Calculated properties

formula & symmetry & system & method & remark & result & experiment \\
\hline
Ni2InGa2 & - & (10-10) film, about 11 Å thick (on the ordered crystal's own axes), with Pb for the outermost Ga & HSE06 & - & density of states within about 0.2 eV of the Fermi level 0.403 states/eV per atom & - \\
Hf$_{3}$S$_{10}$V$_{2}$ & C2/m & - & r2SCAN+D3(BJ) & - & mean spacing of the layers 5.834 Å & - \\
AgNi$_{3}$Pt$_{2}$Rh$_{3}$ & Cm & - & HSE06 & - & formation energy -0.07 eV/atom & - \\
PdTe$_{6}$V$_{2}$ & C2/m & sheet, number of layers: 1 & HSE06+D3(BJ) & - & net magnetic moment 0.37 μB/atom & - \\
Ca2Au3Bi & P6/mmm & - & TM & doubtful & density of states within about 0.4 eV of the Fermi level 0.369 states/eV per atom & - \\
Au$_{3}$Mn$_{4}$RhSb$_{4}$ & P$\bar{4}$3m & - & BEEF-vdW & - & formation energy -0.08 eV/atom & - \\
C54 Al$_{2}$Ru & - & (100) slab, thickness t = 5.9 Å & PBEsol & - & surface energy 2.57 J/m2 & - \\
Fr2CuF5 & P4/mmm & O substituting for F (5-fold site), 5% O & r²SCAN & doubtful: the cells may differ in a second way, such as a distortion that only some of them made, so their differences needn't come from the stated change & density of states within about 0.4 eV of the Fermi level 0.065 states/eV per atom; spin polarisation near the Fermi level 39.92 %; net spin moment of the cell 5 μB; largest spin moment on one atom 1.204 μB & - \\
SSe$_{3}$TeZn$_{5}$ & Cm & neutral Te self-interstitial ($\mathrm{Te_{i}}$), 30-atom simulation cell, with respect to the elemental phases & PBEsol & - & formation energy 2.67 eV & - \\
HfIrPdSc & F$\bar{4}$3m & (110) slab, thickness t = 4.6 Å & MVS & - & work function 3.70 eV & - \\
InSb2Se & P-1 & (010) surface, 20.9 Å film & HSE06 & - & computed smallest direct gap 1.243 eV & - \\
Ag$_{3}$Ca$_{2}$In$_{2}$ & C2/m & - & LDA & - & density of states within about 0.2 eV of the Fermi level 0.531 states/eV per atom & - \\
CaPb & P4/mmm & (110) slab, thickness t = 20.1 Å & r²SCAN & doubtful & surface energy 0.51 J/m2 & - \\
Zr3MoRu2Si3 & Cm & neutral Zr vacancy (site 1 of 2), 27-atom cell & PBEsol & - & density of states within about 0.4 eV of the Fermi level 0.583 states/eV per atom & - \\
Zr2NbBi & P4/mmm & (110) surface, 10.4 Å film & HSE06 & - & work function 4.10 eV & - \\
Sc8Bi3AsTe4 & R-3m & neutral Bi vacancy, 32-atom cell & BEEF-vdW & - & density of states within about 0.4 eV of the Fermi level 0.658 states/eV per atom & - \\
GaSe$_{2}$Y$_{3}$ & Immm & (010) slab, thickness t = 14.4 Å & HSE06 & - & density of states within about 0.2 eV of the Fermi level 0.196 states/eV per atom & - \\
ordered GeS$_{0.25}$Se$_{0.75}$ & P2$_{1}$/m & sheet, number of layers: 1 & GW (G0W0@r2SCAN) & - & computed band gap 2.28 eV & GeS0.25Se0.75 (alloy, Pnma): band gap = 1.27 eV (nanostructure, diffuse reflectance) \\
Ga$_{2}$NbV$_{2}$ & C2/m & - & r²SCAN & - & volume 14.9 Å³/atom & - \\
SiZnZr$_{2}$ & Amm2 & neutral Si-site vacancy ($\mathrm{V_{Si}}$), 28-atom simulation cell, with respect to the elemental phases & HSE06 & doubtful: it includes the strain energy of another functional's geometry & formation energy 3.84 eV & - \\
Pd$_{3}$Sb$_{2}$ & Ibam & - & PBEsol & - & elastic Debye temperature 227.7 K & - \\
AsBa$_{3}$P & Cmmm & - & PBEsol & doubtful: it relaxed to a cell whose proportions differ from the given one's by over 8% & computed gap between filled and empty levels 0.000 eV & - \\
AlGa$_{7}$N$_{6}$P$_{2}$ & Cm & neutral N-site vacancy ($\mathrm{V_{N}}$) (site 2 of 6), 32-atom supercell & HSE06 & - & computed widest gap near the Fermi level 0.536 eV; computed gap between filled and empty levels 0.000 eV & - \\
C$_{4}$NbSiTi$_{2}$ & P3m1 & - & PBEsol & - & density of states within about 0.4 eV of the Fermi level 0.330 states/eV per atom & - \\